We ran r2SCAN+rVV10 on ZnGa2TeS3 in P2/m and found that its total magnetic moment per atom is 0.0 Bohr magnetons per atom.
We ran r2SCAN+rVV10 on Bi3ScO6 in R-3 and found that its total magnetic moment per atom is 0.0 Bohr magnetons per atom.
We ran r2SCAN+rVV10 on InGa2As3 in Cc and found that its total magnetic moment per atom is 0.0 Bohr magnetons per atom.
When Fe3Sn in P6_3/mmc is calculated with OFR2, the total magnetic moment per atom is 1.8 Bohr magnetons per atom. As measured, it has a net moment of 1.7 μB/atom (at 2 K, by SQUID magnetometry, on a single crystal).
We ran r2SCAN on Ti8Al4C3O in P63/mmc and found that its total magnetic moment per atom is 0.0 Bohr magnetons per atom.
We ran rev-vdW-DF2 on nitratine (nitrate of soda) and found that its total magnetic moment per atom is 0.0 Bohr magnetons per atom.
When LiNi4O5 in I4/m is calculated with r2SCAN, the total magnetic moment per atom is 0.0 Bohr magnetons per atom.
When BaMg2F6 in P4/mmm is calculated with r2SCAN, the total magnetic moment per atom is 0.0 Bohr magnetons per atom.
When AsPO5 in P4_12_12 is calculated with r2SCAN, the total magnetic moment per atom is 0.0 Bohr magnetons per atom.
When LuHf4N5 in I4/m is calculated with r2SCAN, the total magnetic moment per atom is 0.0 Bohr magnetons per atom.
When Li2VF6 in P4_2/mnm is calculated with r2SCAN (remark: the magnetic order is undecided), the total magnetic moment per atom is 0.1 Bohr magnetons per atom.
When AgZnGaTe3 in Cm is calculated with HSE06+D3, the total magnetic moment per atom is 0.0 Bohr magnetons per atom.
When distrontium cerium oxide (Sr2CeO4) in Pbam is calculated with r2SCAN+rVV10, the total magnetic moment per atom is 0.0 Bohr magnetons per atom.
When RuIr4 in I4/m is calculated with r2SCAN, the total magnetic moment per atom is 0.0 Bohr magnetons per atom.
We ran HSE06 on orthorhombic CaTiO3 in Pnma and found that its total magnetic moment per atom is 0.0 Bohr magnetons per atom.
We ran r2SCAN+U on MgMo2O5 in Cmcm and found that its total magnetic moment per atom is 0.0 Bohr magnetons per atom.
We ran r2SCAN on Er4GeTe3 in Cmmm (remark: 4f moments left out) and found that its total magnetic moment per atom is 0.0 Bohr magnetons per atom.
We ran r2SCAN+rVV10 on CaAuGa in Pnma and found that its total magnetic moment per atom is 0.0 Bohr magnetons per atom.
When Mg3Al2N4 in C2/c is calculated with r2SCANh, the total magnetic moment per atom is 0.0 Bohr magnetons per atom.
When TaNi5Zn2 in I4/mmm is calculated with PBEsol, the total magnetic moment per atom is 0.0 Bohr magnetons per atom.
We ran r2SCANh on Al5As3Se3 in Pmm2 and found that its total magnetic moment per atom is 0.0 Bohr magnetons per atom.
When NaDyCl4 in P-1 is calculated with r2SCAN+rVV10 (remark: 4f moments left out), the total magnetic moment per atom is 0.0 Bohr magnetons per atom.
When Co3O2(BO3) in Pbam is calculated with HSE06, the total magnetic moment per atom is 0.3 Bohr magnetons per atom.
When Cu2SnBr6 in R-3 is calculated with HSE06, the total magnetic moment per atom is 0.0 Bohr magnetons per atom.